DFT results

In experiments on MgO2 (Pa-3), the optical gap is 4.41 eV (nanostructure, UV-Vis absorption). With PBEsol, we obtain for cubic MgO<sub>2</sub> (+1% biaxial strain in the (110) plane) a theoretical band gap E<sub>g</sub> of 3.9 eV.
Calculations on antifluorite Li<sub>2</sub>Te with B3LYP yield a theoretical band gap E<sub>g</sub> of 4.4 eV.
With PBE+D3(BJ), we obtain for C<sub>5</sub>Si<sub>7</sub> (P3m1) (at 1.5 GPa) a theoretical band gap E<sub>g</sub> of 0.0 eV.
Calculations on AlIn<sub>2</sub>NAs<sub>2</sub> (P3m1) with LDA yield a theoretical band gap E<sub>g</sub> of 0.0 eV.
Calculations on TiSSe (C2/m) (on the lattice of HfSSe) with HSE06 yield a theoretical band gap E<sub>g</sub> of 0.6 eV.
When NaSb (P21/c) is measured, the band gap is 0.82 eV. Calculations on NaSb (F-43m) with r²SCAN+D4 yield a theoretical band gap E<sub>g</sub> of 0.0 eV.
Calculations on TiWO<sub>4</sub> (Cmmm) (-2% uniaxial strain along [100]) with PBE yield a theoretical band gap E<sub>g</sub> of 0.0 eV.
With LDA, we obtain for GeSi<sub>2</sub>O<sub>6</sub> (C2) (+2.4% uniaxial strain along [001]) a theoretical band gap E<sub>g</sub> of 4.5 eV.